Within DFT-r2SCAN, EuSbO2I (Cmcm) is found to have a largest site-resolved magnetic moment of 6.75 μB, a net magnetization of 0.75 T and a magnetic energy difference ΔE = E_other − E_FM (lowest-energy other order) of 2 meV per magnetic atom.

Rb3AcBr6 (P21/c) was studied in r²SCAN+rVV10, where its calculated bandgap energy equals 5.07 eV.

Within r²SCAN+U, Ag2CrF6 (P1) is found to have a mean atomic volume of 14.3 A^3/atom.

Within r²SCAN+rVV10, LiBeP (P4/nmm) is found to have a crystal density of 2.00 g/cm^3, a decomposition energy ΔE_d (compound minus competing phases) of -129 meV atom⁻¹ and a cohesive energy (E_coh) of 3.69 eV per atom. As measured, LiBeP (P4/nmm) has a density of 1.98 g/cm³ (anti-PbFCl type).

PrPdSn (P-62m) was studied in DFT-PBE (remark: 4f moments left out), where its magnetization M equals 0.00 μ_B/atom.

Within r²SCAN+rVV10, RhSCl (P63mc) is found to have a magnetization M of 0.00 μ_B/atom.

orthorhombic CaTiO3 (Pnma) was studied in DFT-r2SCAN, where its formation energy equals -3.45 eV per atom. When it is measured, the formation enthalpy is -1658.5 kJ/mol (perovskite, 298 K).

LaYCrN4 (P21) was studied in r²SCAN+rVV10, where its mean atomic volume equals 14.3 A^3/atom.

YAcNb2O8 (C2) was studied in DFT-r2SCAN, where its crystal density equals 6.37 g/cm^3, its decomposition energy ΔE_d (compound minus competing phases) equals 35 meV atom⁻¹ and its cohesive energy (E_coh) equals 7.01 eV per atom.

AgAuS (Fddd) was studied in r²SCAN+rVV10, where its mean atomic volume equals 20.5 A^3/atom.

Mg2ZrBr6 (P21/m) was studied in DFT-HSE06, where its calculated minimum direct energy gap equals 0.92 eV.

Within DFT-HSE06, LiLuTeSe (P-3m1) is found to have a calculated minimum direct energy gap of 2.35 eV.

Within r²SCAN+rVV10, tin(II) chloride (R-3) is found to have a formation energy of -1.15 eV per atom. Experiment gives SnCl2 (Pnma) a formation enthalpy of -325.1 kJ/mol (298 K, tabulated standard enthalpy of formation).

Cu3TiCl6 (P31m) was studied in r²SCAN+U+rVV10, where its mean atomic volume equals 21.0 A^3/atom.

AuVS2 (R3m) was studied in DFT-r2SCAN, where its formation energy equals -0.81 eV per atom.

Within DFT-r2SCAN, LiBaPdPb2 (P4/nmm) is found to have a crystal density of 8.08 g/cm^3, a decomposition energy ΔE_d (compound minus competing phases) of 52 meV atom⁻¹, a cohesive energy (E_coh) of 3.21 eV per atom and an electronic density of states at the Fermi level N(E_F) of 0.57 per eV per atom.